Calculated properties

We ran r²SCAN+rVV10 on Ta5VC6 (C2/m) and found that its V/N is 11 Å3/atom.
When hexagonal Tl3NbO4 (No. 173) is calculated with r2SCAN meta-GGA, the V/N is 24 Å3/atom.
When cubic CdO (No. 221) is calculated with r2SCAN meta-GGA, the V/N is 12 Å3/atom. Measurements on CdO (Fm-3m) find a volume of 12.95 Å³/atom (diffraction).
When hexagonal Sc10As3Te3 (No. 189) is calculated with GGA-PBEsol, the V/N is 20 Å3/atom.
When tetragonal CaCu4P3 (No. 123) is calculated with r2SCAN meta-GGA, the V/N is 15 Å3/atom.
When monoclinic Pt3Ge (No. 12) is calculated with r2SCAN meta-GGA, the V/N is 15 Å3/atom.
We ran r²SCAN+U on Ca3ScAlSi3O12 (Ia-3) and found that its V/N is 11 Å3/atom.
We ran HSE06+D3 on trigonal GeSb4S7 (No. 164) and found that its V/N is 22 Å3/atom.
When gamma-CuBr (No. 216) is calculated with r2SCAN meta-GGA, the V/N is 23 Å3/atom. Measurements on CuBr (F-43m) find a volume of 23.09 Å³/atom (diffraction).
When cubic Zr16NiAs15 (No. 229) is calculated with r2SCAN meta-GGA, the V/N is 20 Å3/atom.
When cubic Ti3PbB (No. 221) is calculated with r2SCAN meta-GGA, the V/N is 16 Å3/atom.
When Mg2RuGa (P63/mmc) is calculated with r2SCAN meta-GGA, the V/N is 17 Å3/atom.